Simulation summary

When tetragonal CuInMgTi (P4mm) is calculated with HSE06, the formation enthalpy is -0.09 eV/atom.
We ran LAK on tetragonal FeSn$_{2}$ (P4/mmm) and found that its magnetic moment per atom is 0.72 μB/atom.
When tetragonal MoO$_{2}$ is calculated with PBEsol (remark: without LO-TO splitting), the top zone-centre optical mode is 618 cm⁻¹. In experiments on MoO2 (monoclinic, P21/c), the highest zone-centre phonon is 740 cm⁻¹ (film, Raman spectroscopy).
When monoclinic O$_{4}$Sn$_{3}$ (P2$_{1}$/c) (+3.6% equibiaxial strain in (100)) is calculated with LDA, the volume per atom is 16.3 A^3/atom.
We ran r2SCAN on monoclinic Mo$_{3}$Nb$_{4}$Ta$_{2}$W$_{3}$ (Cm) and found that its average distance from Mo to its 8 nearest neighbors is 2.784 Å and its average distance from W to its 8 nearest neighbors is 2.794 Å.
When monoclinic AuBr$_{2}$ClNa$_{4}$ (P2/m) is calculated with r2SCAN+D4, the formation enthalpy is -1.50 eV/atom.
When Sr3AgPd2Zn3Ga3 (Cm) is calculated with vdW-DF2 (remark: doubtful), the alloy formation enthalpy from the R3m parent compounds SrPdZnGa and SrAgZnGa is 3.376 meV/atom.
We ran HISS on hexagonal MoSe$_{4}$V (P$\bar{6}$m2) and found that its magnetic moment per atom is 0.17 μB/atom.
When cubic AuZn$_{3}$ (Pm$\bar{3}$m) is calculated with PET-OMat-S (machine-learned potential), the volume per atom is 15.5 A^3/atom. In experiments on AuZn3 (Pm-3n), the volume is 15.43 Å³/atom (diffraction).
We ran HSE06 on Sr2P (Pnnm) and found that its volume per atom is 39.1 A^3/atom.
We ran RPA@r2SCAN on orthorhombic IrTi$_{3}$ (Immm) and found that its formation enthalpy is -0.55 eV/atom.
When rhombohedral Al$_{2}$MgTe$_{4}$ (R$\bar{3}$m) is calculated with PET-MAD-S 1.6+D3(BJ) (machine-learned potential), the K$_{0}$ is 30 GPa.